Calculated properties

## Te-I, +1.5% (11$\bar{2}$0) biaxial strain
PBE+D3(BJ) results
volume: 32.5 Å³/atom
measured: unstrained Te (P3221): volume 33.77 Å³/atom (diffraction)

## B$_{2}$NP (space group P$\bar{6}$m2, hexagonal)
rev-vdW-DF2 results
bulk modulus: 93 GPa

## ordered In$_{0.25}$Ga$_{0.5}$Sc$_{0.25}$N (space group P$\bar{4}$2m, tetragonal)
LDA results
energy of formation: -0.89 eV/atom

## Ba$_{2}$TiOF$_{6}$ (space group Cc, monoclinic), uniaxial strain ε = -1.5% along [010]
PBEsol results
remark: doubtful
mean electron mass: 5.89 m_e

## ordered Sn$_{0.5}$Ge$_{0.5}$ (space group F$\bar{4}$3m, cubic)
PBEsol results
volume: 28.5 Å³/atom

## tetragonal ErFe9Ge2 (space group I41/amd, tetragonal)
PBE results
volume: 13.3 Å³/atom

## Ca$_{2}$TiMnO$_{6}$ (space group P4/mmm, tetragonal), at 4 GPa
LDA results
remark: not the ground state
change in volume: -1.829 %

## TiWGe (space group P$\bar{6}$2m, hexagonal)
PET-OMat-S (machine-learned potential) results
elastic constant C44: 86.78 GPa
Poisson's ratio (Hill average): 0.329
longitudinal speed of sound in a polycrystal: 5.144 km/s
transverse speed of sound in a polycrystal: 2.595 km/s
elastic Debye temperature: 344.3 K